Calculated properties

Formula; Symmetry; Case; Theory; Remark; Result; experiment
D0a Ni₃Nb; -; -2% axial strain in the [010] direction; DFT-r2SCAN; -; average volume per atom 11.9 Å³/atom; unstrained Ni3Nb (Pmmn): volume 12.44 Å³/atom (diffraction)
Ba2AgSi; R3m; -; r2SCAN+SOC; -; "DOS within ~0.2 eV of EF 0.555 states/eV per atom; mean magnitude of the group velocity on the Fermi surface 3.135 10⁵ m/s"; -
RaCd2Sb2; P-3m1; -; r2SCAN-L; -; average volume per atom 34.1 Å³/atom; -
ordered In₁.₅Al₀.₅S₃; Cm, #8; -; HSE06+D3; -; calculated VBM–CBM gap 1.71 eV; -
Ga₂AlInSc₂N₆; Pm, #6; -; DD-RSH-CAM; -; calculated VBM–CBM gap 2.78 eV; -
HgCs₂Se; Fm3̄m, #225; -; DFT-HSE06; -; calculated VBM–CBM gap 2.40 eV; -
3R-WS₂; R3m, #160; +2.4% axial strain in the [11̄00] direction; DD-RSH-CAM; -; calculated direct gap Eg,dir 2.204 eV; unstrained WS2 (3R, R3m): smallest direct gap 2.06 eV (77 K, A exciton transition energy, exciton binding not added)
TiZrSe₃Te; P3m1, #156; -; rVV10; -; softest optical mode frequency at q = 0 (negative if unstable) 25.07 cm⁻¹; -
LuHOSe; P2₁/m, #11; -; r2SCAN+D3(BJ); doubtful; harmonic mean of the directional hole effective masses 0.764 m_0; -
Mo₂W₂SSe₇; P3m1, #156; -; DFT-PBEsol; -; calculated VBM–CBM gap 0.56 eV; -
InTlNa₂Cl₄; P2/m, #10; -; DFT-r2SCAN; -; formation energy per atom -1.55 eV atom⁻¹; -
GeB2ZrS3O3; P1; -; PBE0-1/3; without LO-TO splitting; maximum zone-center phonon frequency (no LO-TO splitting) 1352 cm⁻¹; -
ordered Sr₁.₇₅Ca₀.₂₅N; R3m, #160; -; DFT-HSE06; -; calculated VBM–CBM gap 0.00 eV; -
InAgAu₂; I4/mmm, #139; -; optB88-vdW; -; average volume per atom 19.0 Å³/atom; -
GaInSSe; Cm, #8; (001) in-plane biaxial strain of -0.75%; rev-vdW-DF2; -; average volume per atom 23.7 Å³/atom; -
BeAu2SnS4; I-4; -; DFT-PBEsol; -; softest optical mode frequency at q = 0 (negative if unstable) -36.31 cm⁻¹; -
omega-phase Ti; -; -1.5% axial strain in the [0001] direction; DFT-r2SCAN; -; "cell length a 4.580 angstrom; cell parameter along the c axis 2.782 angstrom; theoretical density 4.718 g/cm^3; average nearest-neighbor distance ⟨dNN⟩ 2.690 angstrom; min. Ti–1NN distance 2.644 angstrom; first-shell Ti bond distance (max.) 2.988 angstrom"; "unstrained Ti (P63/mmc): density 4.5 g/cm³ (298 K); unstrained Ti (ω, P6/mmm): a = 4.63, c = 2.81 Å"
IrCuHf₂; Fm3̄m, #225; -; r2SCAN-L; -; average volume per atom 17.2 Å³/atom; -
InCa₂CsCl₆; R3, #146; -; TPSSh; -; calculated direct gap Eg,dir 4.919 eV; -
beta-BeO; -; [001] axis strained by +1%, remaining dimensions unchanged; DFT-HSE06; -; calculated VBM–CBM gap 8.99 eV; "unstrained BeO (P63mc): band gap 10.59 eV (ground-state structure, not zinc-blende; at Γ)"
InSeI; C2/m, #12; -; r2SCAN+D3(BJ); -; max. Γ phonon freq. (computed cell) 223.6 cm⁻¹; -
Rh₂LaSi₂N; I4/mmm, #139; +4.5% (100) biaxial strain, out-of-plane dimension fixed; HISS; -; softest optical mode frequency at q = 0 (negative if unstable) 78.96 cm⁻¹; -
Cu₂Be₂Ca₃As₄; P3̄m1, #164; -; PET-OMAD-S (machine-learned potential); -; average volume per atom 18.6 Å³/atom; -
Zr₂HfS₂Se₄; P3m1, #156; (0001) in-plane biaxial strain of -0.75%; PET-OMAD-S+D3(BJ) (machine-learned potential); -; "strain energy 1.022 meV atom⁻¹; avg. in-plane stress (+ = tension) -1.018 GPa"; -